According to MACE-MPA-0 (machine-learned potential), molybdenum manganese selenide (MoMn3Se4) (P-43m, cubic) has a lowest optical-branch frequency at the BZ center (negative for an imaginary mode) of 30.86 1/cm.
According to WC, calcium hexafluorotitanate (R-3m, rhombohedral) has a mean atomic volume of 12.0 Å³/atom.
According to HSE06@PBE, indium gallium aluminum phosphide (In3Ga4AlP8) (Pm, monoclinic) (+4.5% shear strain between [100] and [010]) has a theoretical bandgap energy of 1.71 eV.
At the GGA-PBEsol level, CuAg5 intermetallic (Cmmm, orthorhombic) (+3% biaxial strain in the (001) plane, other dimensions held) shows a theoretical bandgap energy of 0.00 eV.
According to LAK, hafnium aluminum germanide (HfAlGe) (Cmcm, orthorhombic) has a mean atomic volume of 18.1 Å³/atom.
At the HSE06 hybrid DFT level, Cu2AlYO2Se2 (P4mm, tetragonal) (remark: doubtful: it includes the strain energy of another functional's geometry) shows a formation enthalpy of -1.69 eV/atom.
According to r2SCAN meta-GGA, copper antimony ditelluride (Amm2, orthorhombic) has a mean atomic volume of 25.4 Å³/atom.
According to MACE-MPA-0 (machine-learned potential), Co3Pt2PdNi2 intermetallic (Pmmm, orthorhombic) (+1.2% uniaxial strain along [001]) has an E_strain of 1.068 meV per atom and a uniaxial tensile stress (negative in compression) of 2.217 GPa.
As measured, WO3 (P4/nmm) has a volume of 13.83 Å³/atom (diffraction). According to N12-SX, α-tungsten trioxide (P4/nmm, tetragonal) has a mean atomic volume of 13.9 Å³/atom.
According to r2SCAN meta-GGA, Lu3FeO6 (Cmc21) has a formation enthalpy of -3.33 eV/atom.
According to GGA-PBEsol, ZnMgCd4Se4Te2 (Pmm2, orthorhombic) (at 3 GPa) has an incompressibility of 62 GPa.
According to r2SCAN+D3(BJ)+SOC, C7BrF4N (Pna21, orthorhombic) (at 3 GPa) has a theoretical min. direct gap of 3.154 eV.
According to MN12-SX, chromium ruthenium phosphide (CrRuP) (Pnma, orthorhombic) (+2.4% biaxial strain in the (001) plane) has a theoretical bandgap energy of 0.30 eV.
According to GGA-PBEsol, Ru6Cu2IrCo6 (Cm) (+0.8% uniaxial strain along [001]) (remark: not the ground state) has a mean atomic volume of 12.1 Å³/atom.
At the GGA-PBEsol level, CsNa2Au3Sb2 (R-3m) shows an incompressibility of 26 GPa.
According to GGA-PBEsol, BaLuTe2H (P4/mmm) has a single-crystal elastic constant C13 of 11.49 GPa, a single-crystal elastic constant C33 of 83.62 GPa, a single-crystal elastic constant C44 of 17.01 GPa, a Poisson's ratio (Voigt–Reuss–Hill average) of 0.249, a polycrystalline longitudinal elastic wave velocity v_l of 3.512 km/s and a polycrystalline shear wave velocity of 2.031 km/s.